Computed values

Crystal  Space group  System  experimental value  Method  Remark  Result
Ga2BN2Sb  P3m1  -  -  rev-vdW-DF2  -  formation energy -0.06 eV/atom
TaNbN2  P-6m2  +3% uniaxial strain along [11-20]  -  PET-OMat-S (machine-learned potential)  -  volume 11.2 Å³/atom
rock-salt InN  Fm-3m  -  InN (wurtzite, P63mc): density = 6.88 g/cm³ (300 K)  PBEsol  -  density 8.560 g/cm³; mean distance to the nearest neighbour 2.320 Å; lattice constant a 4.641 Å; shortest distance from In to another atom 2.320 Å
PbZrO3 (PZO)  P4mm  -  PbZrO3 (Pbam): electronic permittivity = 4.8, refractive index = 2.16 (at 589 nm, least principal value)  PBEsol  -  lowest optical phonon at the zone centre (negative if imaginary) -57.06 cm⁻¹; mean electronic relative permittivity 6.200; long-wavelength refractive index (mean over directions) 2.490; birefringence (extraordinary less ordinary index) -0.073
TlPbI3 (thallium lead iodide)  Pm-3m  at 2 GPa  TlPbI3 (Cmcm) at ambient pressure: band gap = 2.25 eV (single crystal)  PBEsol  -  calculated band gap 0.52 eV
Si (silicon)  -  sheet  -  PBE  -  calculated band gap 0.00 eV
HfSe2 (hafnium diselenide)  P63/mmc  -  -  PET-MAD-S 1.6 (machine-learned potential)  doubtful: it includes the strain energy of another functional's geometry  energy relative to the octahedral (1T) structure 203.9 meV/atom
PtNi3Ge4  Pmc21  +4.5% uniaxial strain along [100]  -  WC  -  density of states within about 0.4 eV of the Fermi level 0.326 states/eV per atom; uniaxial stress, positive in tension 3.939 GPa
Sn4Se4TeS3  -  sheet  -  PBEsol  -  ionization energy 5.93 eV
AuIn  P3m1  -  -  PBE  -  volume 24.1 Å³/atom
Sr2HfNbO6  P4/mmm  -  -  r2SCAN  -  density 6.639 g/cm³; mean distance to the nearest neighbour 2.199 Å; lattice constant a 4.075 Å; lattice constant c 8.174 Å; mean distance from the Hf site to its 6 nearest neighbours 2.048 Å
GeSb2Se2Te2  -  sheet  -  HSE06@PBE  -  calculated band gap 0.86 eV
NaYF4  R-3m  -  NaYF4 (alloy, P-6): formation enthalpy = -2311 kJ/mol, or -3.992 eV/atom (298 K, oxide melt solution calorimetry)  PBE  -  formation energy -3.66 eV/atom
PtAg6CuAl8  Pmmm  -  -  EAM (force field)  doubtful: it relaxed to a cell whose proportions differ from the given one's by over 8%  bulk modulus 99 GPa
Sn2GeSiO8  I-4  -  -  HSE06@PBE  -  calculated band gap 3.46 eV
Ti3C2Si  P63/mmc  +3% biaxial strain in the (0001) plane  unstrained Ti3C2Si (P63/mmc): a = 3.07, c = 17.67 Å, density = 4.52 g/cm³ (theoretical density from lattice parameters)  PBE  -  lattice constant a 3.165 Å; lattice constant c 17.45 Å; density 4.294 g/cm³; mean distance to the nearest neighbour 2.238 Å; shortest distance from Ti to its first shell of neighbours 2.121 Å; longest distance from Ti to its first shell of neighbours 2.225 Å
SiGe  R-3m  +2% biaxial strain in the (0001) plane, other dimensions held  -  SevenNet-l3i5 (machine-learned potential)  -  lowest optical phonon at the zone centre (negative if imaginary) 107.2 cm⁻¹
Zn3SSeTe  P3m1  -0.75% biaxial strain in the (0001) plane  -  PBE  -  energy relative to the unstrained cell 1.139 meV/atom; mean in-plane stress, positive in tension -0.861 GPa
CaMn2Ga2  I4/mmm  -  -  PBE  -  formation energy -0.13 eV/atom
Y3Ni3Sb4  I-43d  -  -  PBE  -  lattice constant a 9.487 Å
Al4P3As  R3m  +1.5% shear strain between [0001] and [11-20]  -  GFN1-xTB (tight binding)  -  energy relative to the unstrained cell 0.460 meV/atom; shear stress 0.460 GPa
Rb2MnTe2  Ibam  -1.5% biaxial strain in the (001) plane  unstrained Rb2MnTe2 (Ibam): volume = 39.08 Å³/atom (diffraction)  PBE  -  volume 40.1 Å³/atom
D022 VAl3  I4/mmm  -  -  PBE  doubtful  density of states within about 0.2 eV of the Fermi level 0.190 states/eV per atom
Ni3B (trinickel boride)  Pnma  -  volume = 9.48 Å³/atom (293 K, diffraction)  PBEsol  -  volume 9.1 Å³/atom
Sn6Ge5Si  Cm  -  -  PET-OMat-S (machine-learned potential)  -  lowest optical phonon at the zone centre (negative if imaginary) 32.72 cm⁻¹
CuPd2AuSn2  P-3m1  -  -  optB88-vdW  -  density of states within about 0.2 eV of the Fermi level 0.275 states/eV per atom
TaNbCo4  P-6m2  -  -  MACE-MPA-0 (machine-learned potential)  -  volume 12.8 Å³/atom
B2NP  P-6m2  -  -  GLLB-SC  doubtful  hole mass (harmonic mean over directions) 0.103 m_e
α-NaH2N  Fddd  +4.5% uniaxial strain along [001], other dimensions held  -  PBEsol+D3(BJ)  -  hole mass (harmonic mean over directions) 2.734 m_e; energy relative to the unstrained cell 2.000 meV/atom; uniaxial stress, positive in tension 1.177 GPa
PrOBr (praseodymium oxybromide)  P4/nmm  -  -  PBE  doubtful: the run may have ended in a false, metastable or unconverged electronic or spin state  density of states within about 0.2 eV of the Fermi level 2.396 states/eV per atom; spin polarisation near the Fermi level 100 %; largest spin moment on one atom 1.890 μB
bcc titanium  -  -  -  revTPSS  -  density of states within about 0.2 eV of the Fermi level 2.159 states/eV per atom; mean Fermi velocity 3.096 10⁵ m/s
glaserite-type K3NaSe2O8  -  -  -  PBEsol  -  elastic constant C33 70.04 GPa; elastic constant C44 14.63 GPa; Poisson's ratio (Hill average) 0.257; longitudinal speed of sound in a polycrystal 4.122 km/s; transverse speed of sound in a polycrystal 2.356 km/s; elastic Debye temperature 310.0 K